Simulation summary

[PBEsol] NSeTa (C2/m): V/N = 19.4 Å³/atom
[PBEsol] Mn2FeCo (P4/mmm), -1% uniaxial strain along [001]: V/N = 10.8 Å³/atom
[r2SCAN] AlInO6Zn3 (R3m), under biaxial strain of -1% in the (0001) plane: V/N = 11.3 Å³/atom
[PBE] Pb3SeTe2 (P3m1): V/N = 44.2 Å³/atom
[PBE] OPb6 (P-31c), under biaxial strain of -3% in the (0001) plane: V/N = 28.4 Å³/atom
[optB88-vdW] C2TaV (P4/mmm): V/N = 10.3 Å³/atom
[rVV10] Ge2PbSe4Sn (Pm), under biaxial strain of +2.25% in the (001) plane: V/N = 28.3 Å³/atom
[PBEsol] Al2C4Ta3Ti3 (P3m1): V/N = 12.8 Å³/atom
[PBEsol] Co2Si2Zr (I4/mmm): V/N = 13.2 Å³/atom
[PET-OMAD-S (machine-learned potential)] elpasolite cesium silver antimony chloride, -3% uniaxial strain parallel to [001]: V/N = 29.3 Å³/atom; vs observed: unstrained Cs2AgSbCl6 (Fm-3m): volume = 30.32 Å³/atom (213 K, diffraction)
[LAK] In2Al3As5 (R3m): V/N = 26.0 Å³/atom
[LDA] hexagonal boron nitride, under biaxial strain of +0.5% in the (0001) plane: V/N = 8.8 Å³/atom; vs observed: unstrained BN (P63/mmc): volume = 9.04 Å³/atom (diffraction)
[LDA] S4SnTi (P-3m1), under biaxial strain of +1.6% in the (0001) plane: V/N = 20.1 Å³/atom
[PBEsol] ordered Sn0.25Si0.75O2 (C2), -1.5% uniaxial strain parallel to [010]: V/N = 15.4 Å³/atom
[vdW-DF-cx] ordered Si0.5Sn0.5 (P3m1): V/N = 27.6 Å³/atom
[r2SCAN] Pb2SSe5Sn4 (Cm), -1.5% uniaxial strain parallel to [001] (remark: doubtful: the cell's symmetry or starting geometry may have kept it from a lower structure): V/N = 27.8 Å³/atom
[PBE] yttrium tantalate (P-4m2): V/N = 11.6 Å³/atom; vs observed: YTaO4 (P2/c): volume = 12.21 Å³/atom (diffraction)
[MACE-MPA-0 (machine-learned potential)] cubic rhenium trioxide, -1% uniaxial strain parallel to [001]: V/N = 13.5 Å³/atom; vs observed: unstrained ReO3 (Pm-3m): volume = 13.02 Å³/atom (diffraction)
[LDA] t-hafnium oxide, +1.6% uniaxial strain parallel to [100]: V/N = 10.6 Å³/atom; vs observed: unstrained HfO2 (P21/c): volume = 11.53 Å³/atom (diffraction)
[PBE] AgBr6Rb2Sc (I4/mmm): V/N = 33.7 Å³/atom
[r2SCAN] TaVMoC3 (P3m1): V/N = 10.2 Å³/atom
[LDA] Al8KY (C2/m): V/N = 20.3 Å³/atom
[r2SCAN] Mg2SeTe3Zn2 (Fmm2): V/N = 29.3 Å³/atom
[PBEsol] aluminum fluoride (Pm-3m), under biaxial strain of -3% in the (001) plane: V/N = 11.3 Å³/atom; vs observed: unstrained AlF3 (R-3c): volume = 10.90 Å³/atom (diffraction)